First-principles data

1. FeCoO4, sheet: DFT-LDA density of states within about 0.2 eV of the Fermi energy 0.683 states/eV per atom, spin polarization P close to the Fermi level -74.78 %, highest spin moment of any atom 1.918 μB
2. BaVP2O8 in C2/c: PBE+U volume per atom 14.2 Å^3/atom
3. ordered AlSe0.5S0.5 in No. 187: SevenNet-l3i5+D3(BJ) (machine-learned potential) volume per atom 22.7 Å^3/atom
4. HfPtSe4 in No. 12, under biaxial strain of +2% in the (100) plane: HSEsol calculated energy gap 0.54 eV
5. 2H-CuScO2 in No. 194: GGA-PBEsol wavenumber of the lowest-lying optical phonon at the Brillouin zone centre (negative if imaginary) 48.11 cm-1
6. Sn in No. 65: GGA-PBE volume per atom 29.2 Å^3/atom [experiment: Sn (I41/amd): volume 27.05 Å³/atom (diffraction)]
7. Al3B5N8 in No. 8, +1% [100] uniaxial strain: r²SCAN volume per atom 7.6 Å^3/atom
8. Sr2PbZrO6 in No. 225: GGA-PBE ΔEf -2.46 eV/atom